DFT results

According to DD-r2SCANH with spin-orbit coupling, orthorhombic In2Ba2O5 has a calculated Eg of 3.1 eV. In the lab, it shows an optical gap of 2.94 eV (at an unstated temperature, by diffuse reflectance spectroscopy, on a polycrystal).

At the DD-r2SCANH with spin-orbit coupling level, ZrMgN2 (I4_1/amd, no. 141) shows a calculated Eg of 1.8 eV.

At the DD-RSH-CAM with spin-orbit coupling level, SnGaO3 (P-31m, no. 162) shows a calculated Eg of 4.1 eV.

According to r2SCAN+rVV10, K4Pd(PO4)2 (P-1) has a calculated Eg of 2.3 eV.

According to HSE06 hybrid DFT, HoNa2RbI6 (C2, no. 5) (remark: 4f levels left out) has a calculated Eg of 4.5 eV.

At the r2SCANh level, Rb3GaO3 (C2/m) shows a calculated Eg of 4.0 eV.

According to DD-r2SCANH with spin-orbit coupling, Sr3Be2O5 (P21/c) has a calculated Eg of 7.1 eV.

At the HSE06 hybrid DFT level, Cd2PCl2 (P2_1/c, no. 14) shows a calculated Eg of 2.4 eV.

According to r2SCAN0, yavapaiite-type BaGeP2O8 (C2/m, no. 12) has a calculated Eg of 8.0 eV.

At the HSE06+D3 level, NaC6O3N3H15Br (P31c, no. 159) shows a calculated Eg of 5.8 eV.

According to HSE06 hybrid DFT, Bi8Se3 (R-3m, no. 166) has a calculated Eg of 0.0 eV.

At the HSE06 hybrid DFT level, Al2MgTe4 (I-4, no. 82) shows a calculated Eg of 2.9 eV.

According to HSE06 hybrid DFT, WMg3N4 (Pmn2_1, no. 31) has a calculated Eg of 4.8 eV.

According to HSE06 hybrid DFT, rutile-type SiO2 has a calculated Eg of 7.7 eV. When SiO2 (P42/mnm) is measured, the optical gap is 8.75 eV (single crystal, 290 K, optical absorption threshold).

According to r2SCAN meta-GGA, OsMn (Pmma, no. 51) has a calculated Eg of 0.0 eV.

At the HSE06 hybrid DFT level, BaLuCuS3 (Cmcm) shows a calculated Eg of 2.1 eV.